Calculated properties

1. C49 TiSi$_{2}$ (#63): r²SCAN lattice constant a 3.529 Å, lattice constant b 13.51 Å, lattice constant c 3.565 Å; vs experiment: TiSi2 (Cmcm): a = 3.55, b = 13.49, c = 3.55 Å (film, X-ray diffraction, on the paper's own axes)
2. N2 S2 Sr5 (#12): r²SCAN bulk modulus 52 GPa
3. C1 N1 Ta2 (#36), (110)-oriented surface, 4.1 Å film: mBEEF work function 3.05 eV
4. ScHfCu (I4mm): PET-MAD-S 1.6 (machine-learned potential) bulk modulus 84 GPa